tetragonal Fe$_{3}$SnCd$_{2}$ [No. 123], on the lattice of Fe3GaCd2 by r2SCAN → computed band gap 0.00 eV
monoclinic IrSnTe$_{4}$ [No. 10], P2/m order with 67% unlike pairs by r2SCAN → computed band gap 0.00 eV
cubic YMo$_{4}$Cu$_{3}$O$_{12}$ [No. 204] by r2SCAN → computed band gap 0.00 eV
hexagonal W$_{2}$TiS$_{6}$ [No. 187] by GFN1-xTB (tight binding) (remark: doubtful: it relaxed to a cell whose proportions differ from the given one's by over 8%) → computed band gap 0.00 eV
rhombohedral Ag$_{3}$NO$_{3}$Se [No. 161], +1.5% uniaxial strain along [1-100] by HSE06 → computed band gap 1.82 eV
rhombohedral W$_{7}$Co$_{6}$ [No. 166] by LDA → computed band gap 0.00 eV
orthorhombic Co$_{3}$PdPt$_{2}$ [No. 38], spins alternating (010) planes by HSE06 → computed band gap 0.00 eV
tetragonal Ni$_{9}$Al$_{2}$Si [No. 123] by r2SCAN → computed band gap 0.00 eV
hexagonal zinc cyanamide (ZnCN$_{2}$) [No. 194] by HSE06 → computed band gap 3.11 eV [experimental value: ZnCN2 (I-42d): band gap = 4.32 eV (indirect gap)]
tetragonal Sn$_{2}$O [No. 136] by HSE06 → computed band gap 0.00 eV
monoclinic MgHg$_{2}$S$_{3}$ [No. 9] by PBEsol → computed band gap 0.61 eV
3R-silver indium oxide by M06-SX → computed band gap 1.97 eV [experimental value: optical gap = 2.1 eV (from a Tauc plot, at an unstated temperature, by diffuse reflectance, on a powder)]
HfVPt2Se8 [P2/m], spins ferromagnetic by LDA → computed band gap 0.00 eV
tetragonal LiZrPdAl [No. 129] by r2SCAN → computed band gap 0.00 eV
rhombohedral Cd$_{2}$Zn$_{3}$S$_{3}$Se$_{2}$ [No. 160], +2.4% uniaxial strain along [0001], other dimensions held by PBEsol → computed band gap 0.98 eV
tetragonal Ra$_{2}$SH$_{2}$ [No. 139] by LAK → computed band gap 2.81 eV
monoclinic In$_{2}$HfSiO$_{7}$ [No. 8], +1.6% uniaxial strain along [001], other dimensions held by HLE17 → computed band gap 3.68 eV
orthorhombic NaLaZr$_{2}$O$_{6}$ [No. 31] by HSE06 → computed band gap 5.39 eV
rhombohedral silver cyanide (AgCN) [No. 160], +1% biaxial strain in the (11-20) plane by GLLB-SC → computed band gap 6.07 eV
monoclinic Ca$_{2}$Pd$_{2}$TeSeO$_{12}$ [No. 5] by HSE06 → computed band gap 3.54 eV
C6H6N2O4S [Cc], at 4.5 GPa by LDA → computed band gap 2.35 eV
tetragonal Zr$_{3}$B$_{2}$ [No. 127] by r2SCAN+SOC → computed band gap 0.00 eV
tetragonal Na$_{2}$InScSe$_{4}$ [No. 82] by HSE06 (remark: doubtful: it relaxed to a cell whose proportions differ from the given one's by over 8%) → computed band gap 3.18 eV
tetragonal KTlCl$_{4}$ [No. 88], +3% biaxial strain in the (100) plane by evGW@r2SCAN → computed band gap 6.07 eV
Cd2Hg2STe3 [P3m1], +0.5% biaxial strain in the (0001) plane by HSE06 → computed band gap 0.26 eV
tetragonal In$_{4}$PAs$_{2}$Sb [No. 82] by r2SCAN → computed band gap 0.17 eV
cubic BaPbScTiO$_{6}$ [No. 216] by HSE06 → computed band gap 0.00 eV
Pu4As3P [Pm-3m], +1.5% biaxial strain in the (001) plane, other dimensions held by HSE06 → computed band gap 0.00 eV
TaNbNi2Si2 [Pmn21] by HSE06 → computed band gap 0.00 eV
double perovskite strontium aluminum niobate, +3% biaxial strain in the (001) plane by AM05 → computed band gap 2.91 eV
orthorhombic SrPd$_{2}$In [No. 51] by TASK → computed band gap 0.00 eV
tetragonal NaF$_{5}$ [No. 141] by PBEsol → computed band gap 1.13 eV